Computed values

ZrTiO4 (P-4m2) (at 8 GPa) was studied in DFT-PBE, where its a-axis lattice constant equals 3.478 angstrom, its lattice parameter c equals 5.138 angstrom, its mass density equals 5.426 g cm⁻³, its average nearest-neighbor distance ⟨dNN⟩ equals 1.985 angstrom, its shortest bond length from Ti to its first coordination sphere equals 1.956 angstrom and its longest Ti bond length in the first coordination shell equals 1.956 angstrom. In the lab, ZrTiO4 (orthorhombic, Pbcn) at ambient pressure shows a density of 5.06 g/cm³.

Within GLLB-SC, Al2 Ga4 P3 Sb3 (P-4m2) (-1.2% [110] uniaxial strain) is found to have an electron band mass of 0.09 m0.

An isolated sheet of ordered PbS0.5Se0.5 (under an in-plane biaxial strain of +1%) was studied in DFT-r2SCAN (remark: doubtful), where its mh* (harmonic average over directions) equals 0.212 m0.

Al2 Ga1 In1 Sb4 (P3m1) ((0001) in-plane biaxial strain of -3%) was studied in PET-MAD-S 1.6 (machine-learned potential), where its strain energy Es equals 19.29 meV/atom and its direction-averaged in-plane stress σip (positive for tension) equals -3.459 GPa.

ordered Hf0.125Ti0.875Si (Fmmm) was studied in DFT-r2SCAN, where its a-axis lattice constant equals 7.366 angstrom, its b equals 8.522 angstrom, its lattice parameter c equals 15.14 angstrom, its mass density equals 5.160 g cm⁻³, its average nearest-neighbor distance ⟨dNN⟩ equals 2.623 angstrom and its shortest bond length from Ti to its first coordination sphere equals 2.591 angstrom.

Zn2GaAl3O8 (Cm) was studied in vdW-DF-C09 (remark: doubtful), where its mh* (harmonic average over directions) equals 1.516 m0.

PbZnS2 (P3m1) was studied in DFT-PBE, where its mass density equals 5.181 g cm⁻³, its average nearest-neighbor distance ⟨dNN⟩ equals 2.488 angstrom, its a-axis lattice constant equals 3.952 angstrom, its lattice parameter c equals 7.977 angstrom and its mean distance between the zinc site and the 4 closest atoms equals 2.395 angstrom.

Ti2SiTe6 (C2/m) (-2% biaxial strain in the (001) plane) was studied in PBE+D3(BJ), where its electronic DOS in a window of about ±0.2 eV centered on the Fermi energy equals 0.475 states/eV per atom and its direction-averaged in-plane stress σip (positive for tension) equals -2.141 GPa.

Within DFT-PBE, NaCl-type HfC is found to have a mass density of 12.61 g cm⁻³, an average nearest-neighbor distance ⟨dNN⟩ of 2.323 angstrom, an a-axis lattice constant of 4.647 angstrom and a mean distance between the hafnium site and the 6 closest atoms of 2.323 angstrom. In the lab, HfC (Fm-3m) shows a density of 12.67 g/cm³ (rock salt, theoretical density) and a = 4.64 Å (powder, X-ray diffraction).

rock-salt HgTe (Fm-3m) (relaxed from the rocksalt structure) was studied in DFT (LDA), where its electronic DOS in a window of about ±0.4 eV centered on the Fermi energy equals 0.523 states/eV per atom.

B1 C3 V6 (Amm2) was studied in PET-OMAD-S (machine-learned potential), where its bulk elastic modulus equals 292 GPa.

Within DFT-PBEsol, rhombohedral BaTiO3 (R3m) (remark: without LO-TO splitting) is found to have a highest Γ-point phonon frequency of 519 cm^-1. Measurements on it find a highest zone-centre phonon of 522 cm⁻¹ (single crystal, Raman scattering).

SrLaGaO4 (I4mm) (+1% uniaxial strain along [110]) was studied in WC, where its calculated lowest direct bandgap equals 3.504 eV.

B3As2Sb (P3m1) (-0.8% uniaxial strain along [0001]) was studied in DFT-PBEsol, where its calculated band-gap energy equals 0.6 eV.

Within DFT-PBEsol, Mg1 N2 Sn1 (P3m1) is found to have a V/N of 14 Å³/atom.

Within MACE-MPA-0 (machine-learned potential), C2 Nb1 Zr1 (Pmmn) is found to have a V/N of 12 Å³/atom.

Within SevenNet-0 (machine-learned potential), Al1 Mg1 (P2/m) (+0.5% [001] uniaxial strain) is found to have a strain energy Es of 0.034 meV/atom and a uniaxial tensile stress (negative in compression) of 0.108 GPa.

BaCo2PAs (I4mm) was studied in DFT-PBEsol, where its ΔHf equals -0.8 eV/atom.

Within DFT-HSE06, Ge1 O8 Sn1 Ti2 (Pmmm) (-0.8% [001] uniaxial strain) is found to have a calculated band-gap energy of 3.1 eV.

Within DFT-PBE, Cs1 In1 O2 (P63/mmc) is found to have a mh* (harmonic average over directions) of 0.884 m0.

Al1 Ga1 In2 O6 (Cm) ((100) in-plane biaxial strain of +1%) was studied in MACE-MPA-0+D3(BJ) (machine-learned potential), where its strain energy Es equals 1.382 meV/atom and its direction-averaged in-plane stress σip (positive for tension) equals 1.854 GPa.

S1 Sb2 (P4/nmm) was studied in PET-OMAD-S (machine-learned potential) (remark: doubtful: it includes the strain energy of another functional's geometry), where its ΔHf equals 0.1 eV/atom.

Within DFT-PBEsol, Al4 As3 Ga2 Sb3 (Cm) is found to have a V/N of 26 Å³/atom.

ordered In0.5Ga0.5Te (R-3m) was studied in SCAN, where its electronic DOS in a window of about ±0.2 eV centered on the Fermi energy equals 0.405 states/eV per atom and its Fermi-surface average of vF equals 9.484 10⁵ m/s.

CrFeAlSb (P21) was studied in DFT-r2SCAN, where its total magnetic moment per atom equals 1.1 Bohr magnetons per atom.

Ge1 Pt3 Si1 (Cmcm) ((001) in-plane biaxial strain of -3%) was studied in DFT-r2SCAN, where its a-axis lattice constant equals 3.168 angstrom, its b equals 11.94 angstrom, its lattice parameter c equals 8.024 angstrom, its mass density equals 15.02 g cm⁻³, its average nearest-neighbor distance ⟨dNN⟩ equals 2.481 angstrom and its shortest bond length from Ge to its first coordination sphere equals 2.513 angstrom.

MgTiB4 (Pmmm) was studied in DFT-PBEsol, where its ΔHf equals -0.6 eV/atom.

Within SevenNet-0 (machine-learned potential), Na2 Nb1 Se6 Ta1 (R3) is found to have a ΔHf of -0.7 eV/atom.

In6 N1 P5 (P31m) (at the lattice parameters of In6As5N) was studied in DFT-PBEsol, where its calculated band-gap energy equals 0.0 eV.

Within DFT-PBE, Al8 As1 P3 Sb4 (R3m) (external pressure of 3 GPa) is found to have a calculated band-gap energy of 0.4 eV.

B1 In1 Mg3 (Pm-3m) was studied in DFT-PBE, where its electronic DOS in a window of about ±0.2 eV centered on the Fermi energy equals 0.420 states/eV per atom.

Within GFN1-xTB (tight binding), ordered Ga1.5Al0.5O3 (R3) ((0001) in-plane biaxial strain of -0.8%) is found to have a strain energy Es of 1.276 meV/atom and a direction-averaged in-plane stress σip (positive for tension) of -2.495 GPa.